DFT results

Task: estimate the HSE12 result for Ag2ZnGeSe2Te2 (C2) (on the lattice of Ag2ZnSiSe2Te2).
Answer: theoretical band gap 0.92 eV

Q: What does WC give for ε-indium sulfide (uniaxial strain ∥ [0001]: +0.75%)?
A: The theoretical band gap is 0.35 eV.
Measurements on unstrained In2S3 (β, I41/amd) find a band gap of 2.0 eV (direct).

Q: What does DSH give for Cl1 I5 K2 Na4 (C2/m) (strained +1.2% in shear between [010] and [001]) (remark: doubtful: the differences between the cells may be largely numerical noise or rounding)?
A: The theoretical band gap is 5.89 eV.

Q: What does DD-RSH-CAM give for ordered Sr0.5Ca0.5F2 (P4/mmm) (-3% equibiaxial strain in (001))?
A: The theoretical band gap is 13.14 eV.

Q: What does hybrid DFT (HSE06) give for cubic antiperovskite Ca3GeO (Pm-3m)?
A: The theoretical band gap is 0.50 eV.
Experimentally, Ca3GeO (Imma) has an optical gap of 0.8 eV (from a Tauc plot for a direct gap, at room temperature, by diffuse reflectance, on a pressed powder).

Q: What does hybrid DFT (HSE06) give for Al1 K1 S1 Se1 (C2)?
A: The theoretical band gap is 4.03 eV.

Task: estimate the DFT (r2SCAN) result for RbNaCdTe2 (P2/m).
Answer: theoretical band gap 2.01 eV

Task: estimate the hybrid DFT (HSE06) result for As1 Ni2 O8 Sb1 (Imm2) (remark: doubtful).
Answer: theoretical band gap 1.66 eV

Q: What does DFT (r2SCAN) give for C6 Cs2 Li1 N6 Os1 (Fm-3m)?
A: The theoretical band gap is 0.00 eV.

Q: What does vdW-DF2 give for Ir1 O1 Sr6 (P-31m) (uniaxial strain ∥ [0001]: +1.6%)?
A: The theoretical band gap is 0.00 eV.

Q: What does DFT (r2SCAN) give for Al6 Nb1 Zr1 (Amm2)?
A: The theoretical band gap is 0.00 eV.

Task: estimate the DFT (PBEsol) result for Ga2 Hf5 Si3 (R-3m).
Answer: theoretical band gap 0.00 eV

Q: What does DFT (PBEsol) give for Pb5SSe4 (Immm)?
A: The theoretical band gap is 0.17 eV.

Q: What does GW (G₀W₀@r2SCAN) give for Sr2Cu2Cr2TeS5 (Pm)?
A: The theoretical band gap is 1.24 eV.

Q: What does vdW-DF3-opt1 give for Al3BiTe2 (I4/mmm) (on the lattice of In3BiTe2)?
A: The theoretical band gap is 0.00 eV.

Q: What does DD-r2SCANH give for C10H10Cl4N2Pt (C2/m) (at 1.5 GPa)?
A: The theoretical band gap is 3.13 eV.

Q: What does HSEsol give for K3AlF6 (Fm-3m) (+2% biaxial strain in the (001) plane, other dimensions held)?
A: The theoretical band gap is 8.21 eV.

Task: estimate the DFT (PBEsol) result for S3 Se1 Sn1 V1 (Ima2) (-1% equibiaxial strain in (001)).
Answer: theoretical band gap 0.00 eV

Q: What does hybrid DFT (HSE06) give for an atomically thin sheet of ordered GeS1.5Te0.5?
A: The theoretical band gap is 0.00 eV.

Task: estimate the hybrid DFT (HSE06) result for ordered In0.25Al0.75As (I4/mmm).
Answer: theoretical band gap 0.00 eV

Task: estimate the DFT (r2SCAN) result for P1 Sb5 Sc6 (C2/m) (fixed Sc6PAs5 cell).
Answer: theoretical band gap 0.00 eV

Task: estimate the MGGAC result for Ru1 Ti6 W5 (Immm).
Answer: theoretical band gap 0.00 eV

Q: What does SCAN give for TaNbCo3Al3 (P4mm) (+2% biaxial strain in the (001) plane, other dimensions held)?
A: The theoretical band gap is 0.00 eV.

Task: estimate the hybrid DFT (HSE06) result for Pb3 Se3 Sn1 Te1 (Amm2).
Answer: theoretical band gap 0.21 eV

Q: What does HSE06+D3 give for C4H12I4N2 (P-1)?
A: The theoretical band gap is 2.81 eV.

Task: estimate the AM05 result for Mo2 Ti1 (Fd-3m).
Answer: theoretical band gap 0.00 eV

Q: What does GW (G₀W₀@r2SCAN) give for Ag2 Ge1 S2 Se2 Zn1 (Fmm2) (fixed Ag2CdGeS2Se2 cell)?
A: The theoretical band gap is 0.90 eV.

Q: What does hybrid DFT (HSE06) give for Na2 Nb1 O4 Tl1 (I-42m) (+1% equibiaxial strain in (110))?
A: The theoretical band gap is 4.55 eV.

Q: What does DFT (PBEsol) give for P1 Ru1 Sb1 (Pmn21) (remark: doubtful: the gap is so narrow that the bands may be crossed or inverted)?
A: The theoretical band gap is 0.08 eV.

Q: What does rev-vdW-DF2 give for Sn2 Te6 Ti1 (R-3) (R-3-ordered, unlike-pair fraction 33%)?
A: The theoretical band gap is 0.00 eV.

Task: estimate the DFT (LDA) result for Ag1 Pb1 Y1 (P63/mmc).
Answer: theoretical band gap 0.00 eV

Q: What does WC give for Ca1 La2 Zn6 (P6/mmm)?
A: The theoretical band gap is 0.00 eV.